Compound, Symmetry, Case, Method, Theoretical bandgap [eV], experiment
orthorhombic PuSi, Pnma, -, GAM, 0.00, -
orthorhombic Ca₂Zn₂SO₃, Pmm2, -, r²SCAN+rVV10, 1.82, -
CuSn2, Fm-3m, "(311) surface, 9.6 Å film", HSE06 hybrid DFT, 0.00, -
orthorhombic MgLaPtIn₃, Pmma, -, DFT (PBEsol), 0.00, -
Zr2CrN3, Immm, "(001) surface, 9.3 Å film", DFT (PBEsol), 0.00, -
monoclinic RbAuBr₄ (001), P2₁/c, 4.4 Å film, HSE06 hybrid DFT, 2.58, -
Ti₄Al₃, -, "(0001) thin film, about 11 Å thick", PBEsol+DMFT, 0.00, -
AlB2-type CrB₂ (10-11), -, 5.8 Å film, HSE06 hybrid DFT, 0.00, "bulk CrB2 (P6/mmm): band gap = 0 eV (a metal, no gap)"
monoclinic ThZrTiO₆, Cm, -, HSE06 hybrid DFT, 4.96, -
tetragonal TiNi₅Cu₂ (100), I4/mmm, 9.0 Å film, HSE06 hybrid DFT, 0.00, -
Hf2Ni2BiSb, C2/m, -, rVV10, 0.00, -
orthorhombic CsPb₂Cl₅ (100), Immm, 6.5 Å film, HSEsol, 3.90, "bulk CsPb2Cl5 (tetragonal layered, I4/mcm): optical gap = 4.27 eV (optical absorption)"
orthorhombic LiAg₄Cu, Amm2, -, r²SCAN+SOC, 0.00, -
monoclinic AsSe₂, C2/m, "2D slab, 3 layers", HSE06+D3, 1.27, -
orthorhombic In₂AlP₃ (110), Cmc2₁, 8.0 Å film, HSE06 hybrid DFT, 2.53, -
orthorhombic AuSn (010), Pnma, 10.7 Å film, HSE06 hybrid DFT, 0.00, "bulk AuSn (B8_1, P63/mmc): band gap = 0 eV (a metal, no gap)"
ZrInSn, Cmcm, "(001) surface, 8.3 Å film", DFT (PBEsol), 0.00, -
MnRhNiGa, F-43m, "(110) surface, 6.2 Å film", HSE03, 0.00, -
monoclinic Sc₂AlN₃, C2/m, -, r²SCAN+D3(BJ), 0.83, -
Ti3Ru, Immm, "(100) surface, 9.2 Å film", HSEsol, 0.00, -
orthorhombic ScPtGe (001), Pnma, 14.8 Å film, r²SCAN+SOC, 0.00, -
orthorhombic ordered Ga₀.₅In₀.₅As (110), Pmc2₁, 3.6 Å film, GW (G0W0@r²SCAN), 3.05, "Ga0.5In0.5As (alloy, F-43m): band gap = 0.72 eV (polycrystal, 300 K, direct, n = 5e16 to 2.5e18 cm-3, photoconductivity)"
orthorhombic MgZnGeO₄, Imma, -, DFT (PBEsol), 1.96, -
monoclinic BaInGa₂Ge (100), C2, 7.2 Å film, HSE06 hybrid DFT, 0.00, -